Within G₀W₀@r2SCAN, OII-HfO<sub>2</sub> is found to have a calculated minimum direct gap minus fundamental gap from G0W0, excluding exciton binding of 0.00 eV.
Within r2SCAN, FNb<sub>8</sub>O<sub>12</sub> [P-1] (no spin) is found to have a crystal density of 6.74 g/cc, an E<sub>coh</sub> per atom of 6.61 eV atom⁻¹ and an electronic DOS g(E<sub>F</sub>) of 0.179 per eV per atom.
Interstitial Ag in Mg3BN3 [P63/mmc] was studied in the study of a defect (r2SCAN, against HSE06's band edges), where its mid-gap defect formation energy in the most favourable chemical-potential limit equals 3.45 eV and its silver interstitial defect formation energy relative to the pure element, with the Fermi level at midgap equals 3.45 eV.
Al<sub>2</sub>BeN<sub>4</sub>Si [I-42m] was studied in HSE06+D3, where its enthalpy of formation equals -1.45 eV atom⁻¹.
A neutral Si monovacancy (V<sub>Si</sub>) in BeO<sub>7</sub>Si<sub>2</sub>Sr<sub>2</sub> [P-42<sub>1</sub>m] (Si-rich) was studied in r2SCAN, where its formation energy E<sub>f</sub> equals 12.55 eV.
Within RPBE, the (100) facet of B19 IrMo [Pmma] is found to have a DFT-RPBE adsorption energy E<sub>ads</sub> of H of -0.67 eV, a DFT-RPBE CO adsorption energy of -1.766 eV and a ΔE(*H) − ΔE(*CO) (GGA-RPBE) of 1.10 eV.
Ba<sub>2</sub>La<sub>3</sub>NbO<sub>15</sub>Ti<sub>3</sub> [P3c1] was studied in HSE06, where its calculated E<sub>g</sub> equals 4.34 eV.
F at an interstitial site (F<sub>i</sub>) in WZ InP was studied in r2SCAN+rVV10, against HSE06's band edges, where its donor ionization energy equals 1.38 eV, its acceptor ionisation energy (E<sub>A</sub> − E<sub>V</sub>) equals 0.10 eV and its deepest defect level measured from the nearest band edge equals 0.10 eV.
Within HSE06+D3, Bi<sub>2</sub>Pb<sub>2</sub>Te<sub>5</sub> [P-3m1] is found to have a calculated E<sub>g</sub> of 0.81 eV.
AgF<sub>5</sub>Mn [C2/c] was studied in r2SCAN, where its average volume per atom equals 13.9 A^3/atom.
Within r2SCAN, Sc2Mg2Ru [I4/mmm] is found to have a net magnetization of 0.00 Bohr magnetons per atom.
Within r2SCAN+rVV10, a neutral Zn monovacancy (V<sub>Zn</sub>) in Br<sub>4</sub>Na<sub>2</sub>Zn [Pnma] is found to have a ΔM<sub>tot</sub> per vacancy of 0.00 μB.
N<sub>2</sub>TaY [Pnma] was studied in PBEsol, where its average volume per atom equals 12.3 A^3/atom.
Within HSE06, Al<sub>2</sub>BiSb [I-42d] is found to have a calculated minimum direct energy gap of 1.27 eV.
Within r2SCAN, Al<sub>2</sub>La<sub>3</sub>Sn<sub>2</sub> [Immm] is found to have a shear modulus of 39 GPa and a tensile modulus of 97 GPa.
PdSe<sub>2</sub>Sn [Pbcm] was studied in r2SCAN, where its enthalpy of formation equals -0.37 eV atom⁻¹.
C<sub>4</sub>NiTi<sub>6</sub> [Cmcm] was studied in r2SCAN, where its net magnetization equals 0.00 Bohr magnetons per atom.
Mg<sub>3</sub>N<sub>2</sub> [Ia-3] was studied in r2SCAN, where its high-frequency dielectric constant ε<sub>∞</sub> (r2SCAN) equals 4.87.
In the lab, O2Si (phase not stated) shows a mean surface energy of 0.307 J/m² (silica). The (102) facet of keatite (O<sub>2</sub>Si) was studied in r2SCAN, where its E<sub>surf</sub> equals 1.80 J m⁻².
When BiS2 (C2/m) is measured, the band gap is 1.1 eV (monoclinic high-pressure phase, powder, UV-Vis-NIR spectroscopy). BiS<sub>2</sub> [C2/m] was studied in G₀W₀@r2SCAN, where its calculated fundamental band gap from G₀W₀ equals 1.72 eV.
Within r2SCAN, CsO<sub>8</sub>P<sub>2</sub>Re [P-3] is found to have an average volume per atom of 15.8 A^3/atom.
GaO<sub>4</sub>Sb [Cmmm] was studied in HSE06, where its calculated minimum direct energy gap equals 2.99 eV and its calculated E<sub>g</sub>^SOC equals 3.00 eV.
Al<sub>3</sub>Ca<sub>3</sub>N<sub>5</sub> [P-1] was studied in G0W0 with the Bethe-Salpeter equation (from r2SCAN), where its lowest direct exciton energy (G0W0+BSE) equals 4.21 eV and its calculated exciton binding energy E<sub>b</sub> accounted for in the optical band gap equals 0.25 eV.
The (10-14) facet of LiMg<sub>3</sub>Rh<sub>2</sub> [P-3m1] was studied in r2SCAN, where its E<sub>surf</sub> equals 1.28 J m⁻².